Computed values

r²SCAN run on ZrBe₂ (space group P6/mmm, no. 191) finished: net magnetic moment = 0.00 μB per atom
r²SCAN+rVV10 run on ramsdellite TiO2 (space group Pnma) finished: bulk modulus = 91 GPa [experimental value: bulk modulus = 309 GPa (quasi-hydrostatic compression in a laser-heated diamond anvil cell)]
Boltzmann equation in r²SCAN run on Ag₂SiO₃ (silver metasilicate) (space group P2₁2₁2₁, no. 19) finished: share of the lattice thermal conductivity that is tunnelling between modes at 300 K by the Boltzmann equation in r2SCAN = 30.00 %, ratio of the best direction's lattice thermal conductivity to the worst's at 300 K by the Boltzmann equation in r2SCAN = 1.85, lattice thermal conductivity in its worst direction at 300 K by the Boltzmann equation in r2SCAN = 1.07 W/(m K), mean width of the phonons, as a share of their frequency, in r2SCAN at 300 K = 4.4 %, mean lattice thermal conductivity at 300 K by the Boltzmann equation in r2SCAN = 1.48 W/(m K)
r²SCAN run on Fe₅B₂ (space group Cmmm, no. 65) finished: shear modulus = 123 GPa, Young's modulus = 309 GPa
r²SCAN+rVV10 run on hexagonal hafnium diboride finished: density = 11.27 g/cm³, energy above competing phases = -276 meV/atom, cohesive energy = 7.53 eV/atom, states at Fermi level = 0.09 per eV per atom [experimental value: density = 11.2 g/cm³ (hexagonal, theoretical density), cohesive energy = 494 kcal/mol (derived from the formation enthalpy)]
r²SCAN run on SrSc₂O₄ (strontium scandate) (space group Cmcm, no. 63) finished: density = 4.56 g/cm³, energy above competing phases = 32 meV/atom, cohesive energy = 6.65 eV/atom [experimental value: SrSc2O4 (Pnma): density = 4.59 g/cm³]
Boltzmann equation in the hybrid HSE06, with Lu's mass set to 27 run on LaLuO₃ (lanthanum lutetium oxide) (space group Pnma, no. 62), temperature: 300, grain: 20, mass of: Lu, mass: 27.0 finished: share of the lattice thermal conductivity that is tunnelling between modes at 300 K by the Boltzmann equation in HSE06, with one element's mass changed = 22.06 %, share of the heat-carrying phonons' scattering that is by four-phonon collisions at 300 K by the Boltzmann equation in HSE06, with one element's mass changed = 19.7 %, free path beyond which half of the heat is carried at 300 K by the Boltzmann equation in HSE06, with one element's mass changed = 7.4 nm, lattice thermal conductivity along a at 300 K by the Boltzmann equation in HSE06, with one element's mass changed = 2.53 W/(m K), lattice thermal conductivity along b at 300 K by the Boltzmann equation in HSE06, with one element's mass changed = 2.90 W/(m K), lattice thermal conductivity along c at 300 K by the Boltzmann equation in HSE06, with one element's mass changed = 2.65 W/(m K)
r²SCAN run on Ba₃Al₁₀TiO₂₀ (space group C2/m, no. 12) finished: formation energy = -3.33 eV per atom
r²SCAN, for its lowest face run on Ca2Al3Ge (space group R-3m) finished: surface energy = 0.82 J/m², work function = 2.89 eV
ensemble Monte Carlo (on r²SCAN's valleys corrected by HSE06) run on SrHfP₂ (space group I4̄2d, no. 122), bands: hse06, direction: fastest, kelvin: 300, field: 100, length: 50 (remark: with imaginary phonons left out) finished: electron mobility along the field by Monte Carlo = 34 cm²/(V s)
r²SCAN+rVV10 run on Mg₂ZnTe₃ (space group Imm2, no. 44), temperature: 300 finished: lattice thermal conductivity along c at 300 K by the Boltzmann equation in r2SCAN = 10.19 W/(m K)
r²SCAN run on Sc₃Cu₄Si₄ (space group Immm, no. 71) finished: product of λ and the phonons' mean square energy in r2SCAN, with any correction for spin-orbit coupling = 110 meV², logarithmic mean energy of the phonons that couple in r2SCAN, with any correction for spin-orbit coupling = 22.9 meV, depairing current density without defects = 0.00 MA/cm²
Meep, on r²SCAN run on TaSiAs (space group P4/nmm, no. 129) finished: wire-grid extinction ratio at 365 nm = 46.4 dB, wire-grid transmittance at 365 nm = 61 %
Meep, on r²SCAN with the gap of HSE06 run on Ba₂BiNbO₆ (space group R3̄, no. 148) finished: wire grid's extinction ratio at 193 nm = 28.8 dB, wire grid's transmittance at 193 nm = 27 %
r²SCAN run on Ti₅N₄ (space group I4/m, no. 87) finished: formation energy = -1.81 eV per atom
r²SCAN+U run on GaCrSbO6 (space group P42nm) finished: bulk modulus = 230 GPa